DFT results

* TiBr2 [P-3m1]: B3LYP (remark: it relaxed far from the starting structure; in its own antiferromagnetic order) net magnetization 0.00 μB/atom
* β-Bi2Mo2O9: HSE06, corrected for spin-orbit coupling calculated bandgap energy 3.69 eV [lab value: optical gap 2.7 eV (direct transition assumed, diffuse reflectance Tauc plot)]
* kagome-staircase Ni3V2O8: PBE spin magnetic moment of Ni 1.49 Bohr magnetons [lab value: ordered moment 2.4 μB (single crystal, for Ni, 0.1 K, single-crystal neutron diffraction)]
* wittichenite BiCu3S3: BLYP (remark: the highest polar mode's) TO phonon frequency at Γ 303 1/cm
* AgAlTe2 [I-42d, No. 122]: r²SCAN-L E_form -0.42 eV/atom
* Tl3AsS4 [Pnma, No. 62]: PBE E_form -0.30 eV/atom
* natrotantite (Na2Ta4O11): optB86b-vdW E_form -2.91 eV/atom
* CuCd(SeO3)2 [P2_1/c, No. 14]: PBE0 lattice parameter a 7.452 Å, unit cell dimension b 10.885 Å, c-axis length 7.348 Å, β 94.94 degrees
* spinel CdCr2O4 [Fd-3m, No. 227], on the r2SCAN structure: HSE06 (remark: on the structure from r²SCAN) optical permittivity ε_opt 4.47 [lab value: electronic permittivity 4.6 (cubic spinel, single crystal, infrared reflectivity fit)]
* CsCl-type HfRu: PBE+D3 V/N 16.7 Å³ per atom [lab value: volume 16.90 Å³/atom (diffraction)]
* CuV2S4 [Fd-3m]: HSEsol net magnetization 0.44 μB/atom
* NaCrSi2O6 [C2/c]: LDA lattice parameter a 9.501 Å, unit cell dimension b 8.573 Å, c-axis length 5.211 Å, β 107.63 degrees [lab value: a = 9.579, b = 8.722, c = 5.267 Å (single crystal, 297 K, single-crystal X-ray diffraction, on the paper's own axes)]
* AgPd(IO3)3 [P-1, No. 2]: HSE06+D3 lattice parameter a 7.149 Å, unit cell dimension b 7.985 Å, c-axis length 8.599 Å, angle between the b and c axes 62.86 degrees, β 76.21 degrees, angle between the a and b axes 82.14 degrees
* half-Heusler TiCoSb [F-43m]: B3LYP second-order elastic constant C33 267 GPa, second-order elastic constant C44 67.4 GPa, second-order elastic constant C66 67.4 GPa
* karrooite (MgTi2O5) [Cmcm, No. 63]: B3LYP E_form -3.33 eV/atom [lab value: formation enthalpy -2509.3 kJ/mol, or -3.251 eV/atom (298 K, solution calorimetry)]
* α-K2Hg3Sn2S8: LAK lattice parameter a 19.868 Å, unit cell dimension b 10.063 Å, c-axis length 8.719 Å [lab value: a = 19.563, b = 9.853, c = 8.467 Å (293 K, diffraction, on the paper's own axes)]